| crystal | space group | case | method | remark | result | expt. |
|---|---|---|---|---|---|---|
| CdHgSTe | P3m1, no. 156 | biaxial ε_∥ = +1%, (11-20) plane | Stillinger-Weber (force field) | - | energy relative to the unstrained cell 1.510 meV/atom; mean in-plane stress, positive in tension 0.827 GPa | - |
| C2H8N6NiS2 | P21/c | - | LDA | - | mean electron mass 2.35 m_e | - |
| LaYTa2O8 | P2, no. 3 | +2.4% [010]/[001] shear strain | HSE06 | - | theoretical band gap 5.6 eV | - |
| MgZnLa2In2 | C2/m, no. 12 | - | PBEsol | doubtful: it relaxed to a cell whose proportions differ from the given one's by over 8% | density of states within about 0.4 eV of the Fermi level 0.904 states/eV per atom | - |
| MgAlInGeO6 | R3, no. 146 | at the lattice parameters of MgAlInSnO6 | HSE06 | - | theoretical smallest direct gap 4.369 eV; hole mass (harmonic mean over directions) 1.966 m_e | - |
| Al3B4P5As2 | Imm2 | +1.5% biaxial strain in the (010) plane | rMS-RPBEl | - | volume 16 Å³/atom | - |
| Cd5HgS3Te3 | Cm, no. 8 | - | PBEsol | doubtful: the gap is so narrow that the bands may be inverted | mean electron mass 0.05 m_e | - |
| Cu7Si2 | P-3m1, no. 164 | - | BEEF-vdW | - | volume 12 Å³/atom | - |
| Heusler FeCo2Ga | - | - | r2SCAN | - | bulk modulus 202 GPa | - |
| Sc3TeS2 | P-3m1, no. 164 | biaxial ε_∥ = -1.5%, (0001) plane | TM | - | density of states within about 0.4 eV of the Fermi level 0.562 states/eV per atom | - |
| YbFCl | P4/nmm, no. 129 | - | TASK | - | onset of strong absorption (10 per μm) 9.360 eV; reflectance at 589 nm 6.254 %; refractive index at 589 nm 1.667; extinction coefficient at 589 nm 0.000; refractive index at 193 nm 1.820; extinction coefficient at 193 nm 0.000 | - |
| carbon bisulfide | P42/mnm, no. 136 | under 3 GPa | r2SCAN+D3(BJ) | - | volume 21 Å³/atom | - |
| TaNi5 | P-62m, no. 189 | - | PBEsol | - | theoretical band gap 0.0 eV | - |
| YHg2Al2 | I4/mmm, no. 139 | - | LDA | - | density of states within about 0.2 eV of the Fermi level 0.260 states/eV per atom | - |
| Re4Fe7RhSi4 | P-43m | - | r2SCAN | - | theoretical band gap 0.0 eV | - |
| HgZn5Se4Te2 | P31m | - | r2SCAN | - | hole mass (harmonic mean over directions) 0.261 m_e | - |
| Au2CdSiSe4 | I-42m, no. 121 | - | r2SCAN | - | volume 25 Å³/atom | - |
| CoAl3 | P63/mmc, no. 194 | [0001] axis strained uniaxially by +2.25% | PBEsol | - | volume 14 Å³/atom | - |
| ordered InAs0.875Sb0.125 | R3, no. 146 | - | PBEsol+D3 | doubtful: it includes the strain energy of another functional's geometry | energy of formation -0.1 eV/atom | - |
| RhCo4 | I4/m, no. 87 | - | BEEF-vdW | doubtful: it includes the strain energy of another functional's geometry | energy of formation 0.1 eV/atom | - |
| W3Pd2 | I4/mmm | +1% biaxial strain in the (110) plane | PET-OMAD-S (machine-learned potential) | - | volume 15 Å³/atom | - |
| Sc4GeTe3 | Pm-3m, no. 221 | ordered Immm structure with 50% unlike-atom pairs | PBEsol | - | volume 23 Å³/atom | - |
| xenon | Fm-3m, no. 225 | - | HISS | - | theoretical band gap 7.9 eV | Xe (fcc, Fm-3m): band gap 9.3 eV |
| TiNiPt2AlGa | Pmm2 | Pmm2 order with 100% unlike pairs | r2SCAN+rVV10 | doubtful: it includes the strain energy of another functional's geometry | energy relative to the Pmm2 order with 0% unlike pairs -6.573 meV/atom | - |
| Zn3FeS4 | I-42m | - | r2SCAN | - | volume 20 Å³/atom | - |
| CaCePd2As2 | P-3m1 | - | PET-OMat-S (machine-learned potential) | - | shear modulus (Hill average) 31.07 GPa; Young's modulus (Hill average) 82.31 GPa; elastic constant C11 161.5 GPa; elastic constant C12 90.82 GPa; elastic constant C13 44.85 GPa; elastic constant C33 83.81 GPa | - |
| PtHgF6 | R-3 | - | DD-RSH-CAM | - | theoretical smallest direct gap 6.120 eV | - |
| WV2S2Se4 | P3m1 | +3% shear strain between [11-20] and [1-100] | HSE06+D3(BJ) | - | theoretical band gap 0.7 eV | - |
| CaAg2SnSe4 | I-42m | on the lattice of CaAg2SnS4 | HSE06 | - | theoretical band gap 1.8 eV | - |
| MgCdZn4O6 | P3 | -1.5% biaxial strain in the (0001) plane | GW (G₀W₀@r2SCAN) | - | theoretical smallest direct gap 2.508 eV | - |
| Pb4H6Cl10Si4 | P-1, no. 2 | under 4.5 GPa | r2SCAN+D3(BJ) | - | lowest optical phonon at the zone centre (negative if imaginary) 27.30 cm⁻¹ | - |
| potassium metatantalate | Pnma, no. 62 | under 3 GPa | PBEsol | - | theoretical smallest direct gap 2.136 eV | KTaO3 (Pm-3m) at ambient pressure: smallest direct gap 4.35 eV (single crystal, spectroscopic ellipsometry) |